{"formula": "Hg3Al2Se6", "sg": "R3", "case": "neutral Vac(Se)", "xc": "r2SCAN", "M_tot(with vacancy) − M_tot(pristine) [Bohr magnetons]": 0.00}
{"formula": "RbCN3H4", "sg": "Pnma", "xc": "r2SCAN+rVV10", "ρ_calc [g cm⁻³]": 2.69, "energy relative to competing phases [meV atom⁻¹]": -6, "cohesive energy [eV atom⁻¹]": 3.99}
{"formula": "Co19Si8B4", "sg": "C2", "case": "(110) slab", "xc": "r2SCAN", "surface energy [J m⁻²]": 2.40}
{"formula": "FeCo3Ga4", "sg": "P4/mmm", "xc": "r2SCAN", "volume per atom [Å^3/atom]": 11.9}
{"formula": "V2FeGe", "sg": "P4_2/mmc", "case": "(112) slab", "xc": "r2SCAN", "WF [eV]": 4.02}
{"formula": "KNi3Ge2", "sg": "P6_3/mmc", "xc": "r2SCAN", "E_form [eV atom⁻¹]": -0.22}
{"formula": "wolframite-type MnWO4", "xc": "r2SCAN+U", "E_form [eV atom⁻¹]": -2.25, "expt.": "formation enthalpy = -1305 kJ/mol (powder, 298.15 K)"}
{"formula": "Ta2AlC MAX phase", "case": "(0001) slab", "xc": "r2SCAN", "remark": "on the Al side of (0001), next to Al", "E_ads(dissociated H2O, adjacent fragments, r2SCAN) [eV]": -1.90}
{"formula": "Ag2SnTe2S", "sg": "Cmc2_1", "xc": "r2SCAN", "calculated Eg [eV]": 0.17}
{"formula": "KPbBi", "sg": "Imm2", "xc": "r2SCAN+rVV10", "volume per atom [Å^3/atom]": 35.6}
{"formula": "Cu3(AsO4)2", "sg": "P-1", "case": "(001) surface", "xc": "r2SCAN", "surface energy [J m⁻²]": 0.56}
{"formula": "ZnTe", "case": "start: r²SCAN", "xc": "G0W0@r2SCAN", "minimum over k of Ec(k) − Ev(k) in r2SCAN-based G0W0 [eV]": 2.65, "r2SCAN-based G0W0 direct–fundamental gap difference [eV]": 0.00, "expt.": "band gap = 2.26 eV (298 K)"}
{"formula": "PmAgBi2", "sg": "P4/nmm", "xc": "r2SCAN+rVV10", "remark": "4f moments left out", "net magnetization [μ_B/atom]": 0.00}
{"formula": "Bi7V24AsO72", "sg": "C2", "xc": "HSE06", "calculated band gap in the presence of spin-orbit coupling [eV]": 3.75}
{"formula": "In2Ge2O7", "sg": "Fd-3m", "xc": "r2SCAN's harmonic phonons", "band gap shift due to zero-point motion in a fixed cell, with phonons from r2SCAN [meV]": -448, "ΔEg(300 K) at fixed lattice parameters with r2SCAN phonons [meV]": -552}
{"formula": "ZnHfO3", "sg": "R-3", "xc": "NEVPT2", "Ni²⁺ ³T_2 absorption band energy [eV]": 0.895, "E(³T_1(F)) of Ni²⁺ [eV]": 1.53, "Ni²⁺ ³A_2 → ³T_1(P) transition energy [eV]": 3.17}
{"formula": "HfCr2", "sg": "Fd-3m", "case": "nonmagnetic calculation", "xc": "r2SCAN", "E_form [eV atom⁻¹]": 0.10}
{"formula": "LuCuS2", "sg": "P3m1", "xc": "r2SCAN", "E_form [eV atom⁻¹]": -1.56}
{"formula": "Zn8MoP8Se7S16", "sg": "Cm", "xc": "HSE06", "calculated Eg [eV]": 1.48}
{"formula": "V5AlC2", "sg": "Immm", "case": "(121) slab", "xc": "r2SCAN", "surface energy [J m⁻²]": 2.66}
{"formula": "scheelite-type GdVO4", "xc": "r2SCAN", "Wulff shape elongation": 1, "flatness of the Wulff construction": 1.262, "largest {hkl} Wulff area fraction [%]": 30, "surface energy weighted by Wulff facet area fractions [J m⁻²]": 0.99, "E_f of a 5 nm nanoparticle [eV atom⁻¹]": -3.133, "sphericity (Wulff construction)": 0.94}
{"formula": "Pd4Se", "sg": "P-42_1c", "xc": "RPBE", "RPBE-calculated hydrogen adsorption energy ΔE_H* [eV]": -0.39, "RPBE-calculated sulfur adsorption energy ΔE_S* [eV]": -1.21, "DFT-RPBE ΔΔE_ads(H − S) [eV]": 0.82}
{"formula": "Na2Mg(CO3)2", "sg": "R-3", "xc": "r2SCAN+rVV10", "calculated Eg [eV]": 5.27}
{"formula": "Li2CaPt3", "sg": "P6/mmm", "xc": "r2SCAN", "ρ_calc [g cm⁻³]": 10.66, "energy relative to competing phases [meV atom⁻¹]": 30, "cohesive energy [eV atom⁻¹]": 4.48, "electronic density of states at the Fermi level N(EF) [per eV per atom]": 0.33}
{"formula": "Fe38O39", "sg": "P-1", "xc": "r2SCAN+U", "volume per atom [Å^3/atom]": 10.3}
{"formula": "CsCl-type ScIr", "case": "(110) slab", "xc": "r2SCAN", "remark": "on (110), next to Ir and Sc", "E_ads(dissociated H2O, adjacent fragments, r2SCAN) [eV]": -2.94}
{"formula": "Ni2MnGa", "sg": "Fm-3m", "case": "(211) slab", "xc": "r2SCAN", "WF [eV]": 4.27}
{"formula": "CuInSnSe4", "sg": "I-4", "xc": "r2SCANh", "calculated Eg [eV]": 1.32, "expt.": "CuInSnSe4 (tetragonal): band gap = 0.71 eV"}
{"formula": "ordered ZnSe0.8S0.2", "sg": "R3m", "xc": "an optimally tuned hybrid with spin-orbit coupling", "calculated Eg [eV]": 3.04, "expt.": "ZnSe0.8S0.2 (P63mc): band gap = 2.84 eV (nanostructure, UV-vis absorption edge)"}
{"formula": "BaZn", "sg": "Pm-3m", "case": "(110) slab", "xc": "r2SCAN", "WF [eV]": 2.47}
{"formula": "Pd5Ge2", "sg": "C2/c", "case": "F(i)", "xc": "r2SCAN", "effective volume of one added fluorine atom [Å³]": 9.1, "total magnetic moment of the cell with one extra F atom relative to the pristine cell [Bohr magnetons]": 0.00}
{"formula": "PdHf15N8", "sg": "Imm2", "xc": "r2SCAN", "net magnetization [μ_B/atom]": 0.00}